| compound | symmetry | system | method | remark | magnetic moment per atom [μB per atom] | experiment |
|---|---|---|---|---|---|---|
| O2Pu2Se | #164 | - | DFT-PBEsol | - | 2.0 | - |
| CoRuCrO4 | Imma | - | DFT-r2SCAN | - | 0.1 | - |
| Fe2PdPt6 | #12 | - | HISS | - | 1.1 | - |
| ordered Mo0.5W0.5RhCo2 | #38 | - | DFT-PBEsol | - | 0.2 | - |
| NpS | Fm-3m | +2.4% biaxial strain in the (001) plane, other dimensions held | HSE12s | doubtful: the cells may be in different spin or electronic states, so their differences needn't come from the stated change | 2.1 | - |
| Co2IrPtSi4 | #47 | - | DFT (LDA) | - | 0.0 | - |
| Fe2CoNiB4 | Amm2 | +1% biaxial strain in the (010) plane | DFT-PBEsol | - | 0.1 | - |
| Fe4IrCoSi2 | P-4m2 | - | DFT (LDA) | - | 1.2 | - |
| CoCuPt4Ru2 | #123 | biaxial ε_∥ = -1.5%, (001) plane | DFT-PBEsol | - | 0.5 | - |
| B2Ba2CoO6 | #166 | biaxial ε_∥ = +1.2%, (0001) plane | DFT (LDA) | - | 0.3 | - |
| Co2Cu2Ni | #12 | +1% axial strain in the [010] direction | optPBE-vdW | - | 0.7 | - |
| Fe4Pt5Ni | P4/mmm | at 3 GPa | DFT-PBEsol | - | 1.3 | - |
| Hf2S10SnV2 | #164 | same cell size and shape as Hf2SnV2Se10 | DFT (LDA) | - | 0.1 | - |
| Mn2O6TiZn | #146 | biaxial ε_∥ = +0.75%, (0001) plane | DFT-HSE06 | - | 0.2 | - |
| Co2NiSn2 | #51 | - | DFT-PBEsol | - | 0.1 | - |
| AgO6RuTa | #149 | - | optB88-vdW | - | 0.2 | - |
| L21 Co2MnSi | - | biaxial ε_∥ = -1%, (111) plane | DFT-r2SCAN | - | 1.2 | unstrained Co2MnSi (Fm-3m): saturation moment per atom 1.225 μB |
| Rh2Si2U | #139 | biaxial ε_∥ = +3.6%, (110) plane | optB86b-vdW | - | 0.0 | - |
| InMnNZn2 | #123 | same cell size and shape as MnCo2InN | BLYP | - | 0.4 | - |
| ordered Hf0.5Zr0.5TiVRu | #115 | - | DFT (LDA) | - | 0.0 | - |
| CdMn3Se2Te2 | #160 | - | r²SCAN+rVV10 | not the ground state | 1.9 | - |
| ordered TaCo6Al0.5Ga0.5 | #139 | - | DFT-r2SCAN | - | 0.7 | - |
| TiCoCuIr | F-43m | - | DFT-PBEsol | - | 0.2 | - |
| Cu2IrNi | #139 | biaxial ε_∥ = -2.4%, (100) plane | N12 | - | 0.1 | - |